Simulation summary

1. Ag1 Bi1 Ca1 in P6₃mc, #186, at p = 6 GPa: r2SCANh V/N 24 Å3/atom
2. Cr1 Ir3 in Pm-3m, #221, +1.5% uniaxial deformation along [111]: GGA-PBEsol V/N 14 Å3/atom
3. Ca2 Ga1 Li4 Zn3 in P-4m2, #115: GGA-PBEsol V/N 20 Å3/atom
4. Cu1 Rh1 Ti6 in I4/mmm, #139: r²SCAN V/N 16 Å3/atom
5. C3 Ge5 Pb1 Si7 in R3m, #160: GGA-PBEsol V/N 18 Å3/atom
6. As2 Ba1 Ta1 in P6₃/mmc, #194: r²SCAN V/N 24 Å3/atom
7. Ag1 F3 Na2 in P-3m1, #164: LDA V/N 12 Å3/atom
8. B6 In2 N5 P3 in P3m1, #156: GGA-PBEsol V/N 10 Å3/atom
9. Br1 Cl1 Ga2 O2 in Pmm2, #25: HSE06+D3 V/N 17 Å3/atom
10. Al5 Co1 Ti2 in P4/mmm, #123, at p = 4.5 GPa: GGA-PBEsol V/N 14 Å3/atom
11. F6 In1 K1 Li2 in R-3, #148: GGA-PBEsol V/N 15 Å3/atom
12. Cd1 Se1 in R-3m, #166: vdW-DF-cx V/N 30 Å3/atom [expt.: Cd1 Se1 (P63mc): volume 28.05 Å³/atom (diffraction)]
13. Ba2 Fe1 Nb1 O6 in P4/mmm, #123, input geometry with Cm symmetry: r²SCAN V/N 13 Å3/atom
14. W2Mo2CrN5 in P3m1, at 10 GPa: GGA-PBEsol V/N 9 Å3/atom
15. pyrite-type GeN₂, (001) plane strained biaxially by +1%: GGA-PBEsol V/N 9 Å3/atom
16. Pb4 S3 Se2 Sn1 in I4/mmm, #139: r2SCAN+SOC V/N 27 Å3/atom
17. Cd2 Hg2 Se5 Zn1 in I-4m2, #119, -2% uniaxial deformation along [001]: N12 V/N 28 Å3/atom
18. Co7 Ir1 Ti8 in I4/mmm, #139, at p = 4 GPa: GGA-PBEsol V/N 13 Å3/atom
19. Al5 Ru2 Ti1 in Pmmm, #47: r²SCAN V/N 14 Å3/atom
20. NbW2S3Te3 in Cm, -1.2% biaxial strain in the (100) plane: r2SCAN+D3(BJ) V/N 22 Å3/atom
21. Ga2 Hf3 in P4/mbm, #127: PET-OMAD-S (machine-learned potential) V/N 19 Å3/atom
22. B1 Cu2 In1 O4 in I-4, #82: r²SCAN V/N 11 Å3/atom
23. H1 I3 in P2₁/m, #11, at p = 6 GPa: HSE06+D3 V/N 27 Å3/atom
24. Pd2AuTl in P42/mmc: MACE-MPA-0 (machine-learned potential) V/N 18 Å3/atom
25. Bi1 In6 Ni2 Pd1 in Pm, #6: SevenNet-0 (machine-learned potential) V/N 22 Å3/atom
26. C2 Cr3 N3 Ta2 in P3m1, #156: r²SCAN V/N 9 Å3/atom
27. In2Ga2SSe3 in Pm, -2.4% biaxial strain in the (001) plane: PET-OMAD-S+D3(BJ) (machine-learned potential) V/N 23 Å3/atom
28. Ga1 Ir4 La2 Si3 in P-4m2, #115: GGA-PBEsol V/N 18 Å3/atom
29. CdZn3Se2Te2 in R3m: r²SCAN V/N 27 Å3/atom
30. As1 S1 Sc3 in P2₁/m, #11: HSE06 V/N 20 Å3/atom
31. Br2 I2 K2 Te1 in Amm2, #38: HSE06 V/N 42 Å3/atom
32. Al1 Cu2 In1 Se4 in C2, #5: PET-OMat-S (machine-learned potential) V/N 24 Å3/atom